DFT results

According to r2SCAN-L, 1T-WSe2 (P-3m1) (remark: doubtful: it includes the strain energy of another functional's geometry) has a formation energy of -0.31 eV/atom. Experimentally, WSe2 (P63/mmc) has a formation enthalpy of -190 kJ/mol, or -0.64 eV per atom (at 298 K).
At the LAK level, Sc2VPO8 (I-4m2) (at 1.5 GPa) shows a calculated direct gap Eg,dir of 3.146 eV. Experimentally, ScV0.5P0.5O4 (alloy, I41/amd) at ambient pressure has a band gap of 3.46 eV (295 K, diffuse reflectance).
According to rev-vdW-DF2, Zr2TiSe3Te3 (P3m1) (at 3 GPa) has an atomic volume of 24.4 Å3/atom.
According to r2SCAN+D4, GaBN2 (P-6m2) (remark: doubtful) has a hole effective mass mh* harmonically averaged over directions of 0.508 m₀.
According to GGA-PBEsol, spinel nickel orthogermanate (-3% uniaxial strain along [110]) has a magnetization M of 0.57 μB/atom.
At the HSE level, Mg4ZnSeTe4 (Cm) shows an atomic volume of 31.2 Å3/atom.
At the GGA-PBEsol level, SrPtGa6 (P4/mmm) shows a calculated bandgap energy of 0.00 eV.
At the LDA (VWN) level, CePt4In (F-43m) shows a DOS within ~0.2 eV of EF of 0.859 states/eV per atom.